First-principles data

orthorhombic BiCa2O4 (space group Pbam) by r2SCAN meta-GGA -> density 5.86 g/cm³, energy above competing phases 42 meV/atom, cohesive energy 4.87 eV/atom, states at Fermi level 0.31 per eV per atom
BaCaTi2N4 (space group P4mm) by HSE06 hybrid DFT -> theoretical band gap 1.9 eV
hexagonal FeMo3Zr2 (space group P63/mmc) by r2SCAN meta-GGA -> energy of formation -0.1 eV per atom
rhombohedral Be4MgBN2 (space group R-3m) by GGA-PBE -> net moment 0.0 μB per atom
cubic Laves phase Al2Tm by r2SCAN meta-GGA -> density 6.35 g/cm³, energy above competing phases -91 meV/atom, states at Fermi level 0.60 per eV per atom [experiment: density = 6.286 g/cm³ (X-ray density)]
monoclinic Ni5O8 (space group C2/c) by r2SCAN+U -> spin polarisation of a current along its best direction 0.0 %, largest altermagnetic splitting 0.00 eV, mean altermagnetic splitting 0.000 eV, lead of the best altermagnetic order over the best other -12.3 meV per magnetic atom
tetragonal SnLa2Te3 (space group P42/nmc) by r2SCAN+rVV10 -> volume 32 Å³ per atom
monoclinic PdBaRbS7 (space group C2/m) by r2SCAN+rVV10 -> energy of formation -0.8 eV per atom
tetragonal lanthanum oxide fluoride (space group P4/nmm) by r2SCAN0 -> theoretical band gap 7.4 eV
CsCu2IBr2 (space group Cmcm) by HSE06 hybrid DFT -> theoretical band gap 3.3 eV
tetragonal SnCo4BaO7 (space group I-4) by PBE+U -> largest atomic moment 2.35 μB, magnetisation 0.00 T, lead of parallel spins over the best other order -87 meV per magnetic atom
orthorhombic strontium tin oxide (space group Pnma) by GGA-PBE -> volume 14 Å³ per atom [experiment: volume = 13.07 Å³/atom (diffraction)]